Al3NPAs [No. 44], (001) in-plane biaxial strain of -1% / revTPSS / calculated minimum direct band gap: 0.423 eV
elpasolite K2LiAlH6, (001) in-plane biaxial strain of +0.8% / HSE06 / calculated minimum direct band gap: 3.965 eV
TaNbO2Br4I2 [No. 8], uniaxial ε_[001] = +1.6%, ε⊥ = 0 / HSEsol / calculated minimum direct band gap: 1.777 eV
SrCa2Bi2 [No. 164] / PBEsol / calculated minimum direct band gap: 0.890 eV
NaScOsH6 [No. 216], P = 8 GPa / LDA / calculated minimum direct band gap: 2.972 eV
ZrSnPtSe6 [No. 8] / evGW@r2SCAN / calculated minimum direct band gap: 1.730 eV
Y2Sc2AlN5 [No. 160], uniaxial ε_[1-100] = +2%, ε⊥ = 0 / PBEsol (remark: doubtful: the gap is so narrow that the bands may be crossed or inverted) / calculated minimum direct band gap: 0.907 eV
Ga2Al2Te3Se3 [Cm] / HSE06 / calculated minimum direct band gap: 1.572 eV
Cu2Bi2O2SSe [No. 99], under uniaxial strain of +2.4% in the [001] direction / DSH / calculated minimum direct band gap: 1.694 eV; vs experiment: unstrained BiCuOS0.5Se0.5 (alloy, P4/nmm): band gap = 0.89 eV (infrared diffuse reflectance)
LaBiAl2O6 [No. 44], under uniaxial strain of +3% in the [100] direction / AM05 / calculated minimum direct band gap: 3.613 eV
Ga2O3 [R-3], at 3 GPa / r2SCAN+D3(BJ) / calculated minimum direct band gap: 3.885 eV; vs experiment: Ga2O3 (β, C2/m) at ambient pressure: smallest direct gap = 4.9 eV (ARPES)
Sr2CdO3 [No. 164] / HSE06 / calculated minimum direct band gap: 3.664 eV
SrInS2Cl [C2/m], on the lattice of SrBiS2Cl / GW (G0W0 from r2SCAN) / calculated minimum direct band gap: 2.750 eV
ScHBrI [No. 186], fixed YHBrI cell / DD-PBE0 / calculated minimum direct band gap: 3.483 eV
aluminium niobate [No. 109] / B3PW91 / calculated minimum direct band gap: 3.944 eV
MgSc2GeO6 [No. 146] / evGW0@r2SCAN / calculated minimum direct band gap: 7.216 eV
TlSbTeO6 [No. 149], (0001) in-plane biaxial strain of -2% / HSE06 / calculated minimum direct band gap: 3.548 eV
HgZnSe2 [P-4m2] / N12-SX / calculated minimum direct band gap: 0.853 eV
BeGeN2 [I-42d], +2.4% biaxial strain in the (001) plane / HSE03 / calculated minimum direct band gap: 3.986 eV; vs experiment: unstrained BeGeN2 (Pmc21): band gap = 4.9 eV (powder, diffuse reflectance)
Ba4SiGeS4Se4 [No. 6] / r²SCAN / calculated minimum direct band gap: 2.591 eV
kesterite copper zinc tin sulfide, under uniaxial strain of +1% in the [001] direction / mTASK / calculated minimum direct band gap: 1.089 eV
3R-copper indium oxide / r2SCANh / calculated minimum direct band gap: 2.153 eV
Mg2SiSe4 [No. 121] / HSE06 / calculated minimum direct band gap: 3.888 eV / shear modulus (VRH average): 13.64 GPa / Young's modulus (Voigt–Reuss–Hill average): 35.76 GPa / elastic modulus C11: 48.65 GPa / elastic modulus C12: 19.43 GPa / elastic modulus C13: 27.52 GPa
Sr2Sb2O2S3 [No. 12], +2.4% biaxial strain parallel to (001), zero out-of-plane strain / HSE06 / calculated minimum direct band gap: 1.711 eV; vs experiment: unstrained Sr2Sb2O2S3 (P21/c): band gap = 2.44 eV (powder, diffuse reflectance)
InLaTe2 [No. 160] / RS-DDH / calculated minimum direct band gap: 1.962 eV
Tl2Ga2AlN5 [No. 160] / HSE06 / calculated minimum direct band gap: 0.363 eV / harmonic average of the effective mass of holes over crystal directions: 0.235 m_0
ordered Si0.5Ge0.5 [No. 164] / HSEsol / calculated minimum direct band gap: 0.732 eV
CdPbGeO4 [No. 26], (100) in-plane biaxial strain of -0.8% / HSEsol+SOC (remark: doubtful) / calculated minimum direct band gap: 0.405 eV
Ca2PbBr6 [No. 12], (001) in-plane biaxial strain of -1.2% / GW (G0W0 from PBE) / calculated minimum direct band gap: 5.069 eV
ZrSnO4 [Cmmm] / HSE06 / calculated minimum direct band gap: 3.884 eV
barium acetylide [No. 15], fixed SrC2 cell / sX-LDA / calculated minimum direct band gap: 2.247 eV
NaAgHgGeSSe3 [No. 1], (010) in-plane biaxial strain of -2% / DSH+SOC / calculated minimum direct band gap: 1.616 eV